Simulation summary

Compound; Symmetry; Method; Remark; Bulk modulus K [GPa]; lab value
zinc blende boron monoarsenide; -; DFT (PBE); -; 132; bulk modulus 148 GPa (zinc blende)
AlInI₆O₁₈; P3; SevenNet-0+D3(BJ) (machine-learned potential); -; 31; -
In₂Ga₂As₃Sb; Amm2; MACE-MPA-0 (machine-learned potential); -; 50; -
indium gallium aluminum arsenide InGaAlAs₃; P3m1; revPBE; -; 53; -
GaAlB₄As₆; Cm; PET-OMat-S (machine-learned potential); -; 100; -
body-centered cubic elemental sodium; -; DFT (PBE); -; 8; bulk modulus 6.6 GPa (single crystal, 299 K, from single-crystal elastic constants)
Na2Mn2AsSb; P4mm; SevenNet-l3i5 (machine-learned potential); "not the ground state; doubtful: it relaxed to a cell whose proportions differ from the given one's by over 8%"; 15; -
Pb₂TeS; P4/mmm; rev-vdW-DF2; -; 44; -
scandium indium aluminum nitride Sc₃In₂AlN₆; C2/m; DFT (PBE); -; 186; -
NbWSSe₃; P3m1; optB88-vdW; -; 48; -
Zr3WO8; P1; PET-OMat-S (machine-learned potential); -; 198; -
lutetium gallium oxide LuGaO₃; C2/m; MACE-MPA-0 (machine-learned potential); -; 132; -
CsLaNF; R3m; PET-MAD-S 1.6+D3(BJ) (machine-learned potential); -; 53; -
indium gallium aluminum oxide InGaAl₂O₆; R3; DFT (PBEsol); -; 211; -
WMoIrCo2Cu3; Pm; PET-OMat-S (machine-learned potential); -; 208; -
AuAlC₂N₄; C2/m; PET-OMat-S (machine-learned potential); -; 88; -
potassium silver gold phosphide K₄AgAuP₂; C2/m; PET-MAD-S 1.6+D3(BJ) (machine-learned potential); -; 28; -
In₂AlGaS₃Se; Pm; DFT (PBEsol); -; 34; -
Ni2PtFe3; C2/m; EAM (force field); -; 169; -
gallium aluminum phosphide GaAl₂P₃; Imm2; DFT (PBE); -; 81; -
scandium indium aluminum oxide ScInAl₂O₆; R3; SevenNet-0+D3(BJ) (machine-learned potential); -; 179; -
hafnium tantalum carbide HfTaC₂; Cm; PET-OMat-S (machine-learned potential); -; 270; -
Hf₃SnS₅Se₂Te; Cm; PET-MAD-S 1.6 (machine-learned potential); -; 43; -
scandium vanadium silicide ScVSi₄; F222; PET-OMat-S (machine-learned potential); -; 121; -
YNi2Pt3; Cmmm; PET-OMat-S (machine-learned potential); -; 166; -
indium aluminum antimonide InAlSb₂; P-4m2; DFT (PBE); -; 44; -
Hg3Zn3TeSe5; P31m; PET-MAD-S 1.6 (machine-learned potential); -; 50; -
cobalt nickel fluoride CoNiF₄; Cmmm; CHGNet 0.3.0 (machine-learned potential); -; 68; -
gallium carbide Ga₄C₃; R-3m; PET-OMAD-S (machine-learned potential); -; 140; -
yttrium aluminum nitride YAl₃N₄; Cmmm; DFT (PBEsol); -; 221; -
hafnium molybdenum nitride HfMoN₂; P-6m2; SevenNet-l3i5 (machine-learned potential); -; 376; -
HfZrGe₂O₈; I-4; r2SCAN meta-GGA; -; 233; -